DFT results

* TiMo4 intermetallic in R-3m: DFT-r2SCAN theoretical band-gap energy 0.0 eV
* CaMg5P4 in P-3m1, (11-20) surface, 4.2 Å film: DFT-HSE06 theoretical band-gap energy 2.1 eV
* MnAlGe in Pnma, (100) surface, 12.4 Å film: r2SCAN+rVV10 theoretical band-gap energy 0.0 eV [expt.: bulk MnAlGe (P4/nmm): band gap = 0 eV (metallic, no gap)]
* CaTaN2 (calcium tantalum nitride) in R-3m, (10-10)-oriented surface, 4.5 Å thick film: DFT-HSE06 theoretical band-gap energy 0.0 eV
* TiWCr2N2 (titanium tungsten chromium nitride) in P4mm, (110)-oriented surface, 6.2 Å thick film: DFT-HSE06 theoretical band-gap energy 0.0 eV
* Cu2HgSnS4 in I-42m: DFT-HSE06 theoretical band-gap energy 0.8 eV [expt.: optical gap = 0.9 eV (at an unstated temperature)]
* In2Te5(II), isolated sheet, 1L: HSE06+D3(BJ) theoretical band-gap energy 1.7 eV
* MoAl4 intermetallic in I4/m, (100)-oriented surface, 16.4 Å thick film: DFT-HSE06 theoretical band-gap energy 0.0 eV
* SrMg5P4 (strontium magnesium phosphide) in P-3m1, (11-20)-oriented surface, 6.3 Å thick film: DFT-HSE06 theoretical band-gap energy 1.6 eV
* Fe2CuCo2Pt4 intermetallic in C2/m: PBEsol+DMFT theoretical band-gap energy 0.0 eV
* Ga6Se5S in Cm, isolated sheet, thickness of 2 layers: HISS theoretical band-gap energy 2.8 eV
* ScGa2InO6 (scandium gallium indium oxide) in C2/c: vdW-DF3-opt2 theoretical band-gap energy 2.3 eV
* V2SiN2S2 in P-6m2, (11-20)-oriented surface, 4.5 Å thick film: DFT-HSE06 theoretical band-gap energy 0.0 eV
* SrMgH4 (strontium magnesium hydride) in Cmc21, (010)-oriented surface, 19.9 Å thick film: DFT-HSE06 theoretical band-gap energy 3.8 eV
* CaAuZn3 intermetallic in I4mm, (100)-oriented surface, 6.1 Å thick film: HSE03 theoretical band-gap energy 0.0 eV
* In2Ga2P3As in Cm: DFT-r2SCAN theoretical band-gap energy 0.9 eV
* CoNbGe2 (cobalt niobium germanide) in P4/nmm: HSE03 theoretical band-gap energy 0.0 eV
* CaGa2Sn intermetallic in Pnma, (100)-oriented surface, 10.7 Å thick film: DFT-HSE06 theoretical band-gap energy 0.0 eV
* Bi5Se8 (bismuth selenide) in F-43m: DFT-HSE06 theoretical band-gap energy 0.0 eV
* Mg2Hf2Ti intermetallic in I4/mmm, (110)-oriented surface, 6.4 Å thick film: r2SCAN+SOC theoretical band-gap energy 0.0 eV
* NbCo intermetallic in Pnma: DFT-HSE06 theoretical band-gap energy 0.0 eV
* BiSnO2Br in Fmm2: DFT-PBEsol theoretical band-gap energy 0.8 eV
* Sr2PtIn6 in P-3m1: HSEsol theoretical band-gap energy 0.0 eV
* YMn4Si2 in Cmmm, (100) surface, 9.6 Å film: HISS theoretical band-gap energy 0.0 eV